First-principles data

| compound | symmetry | functional | calculated bandgap energy [eV] | measured |
|---|---|---|---|---|
| chalcopyrite AlAgTe2 | - | HSE06+D3 | 2.31 | band gap = 2.3 eV |
| orthorhombic BiAuK2 | Cmcm, #63 | DFT-HSE06 | 1.45 | - |
| orthorhombic BeGeN2 | Pna2_1, #33 | DFT-HSE06 | 5.03 | BeGeN2 (Pmc21): band gap = 4.9 eV (powder, diffuse reflectance) |
| monoclinic Sr4BaO5 | C2/m, #12 | DFT-HSE06 | 4.39 | - |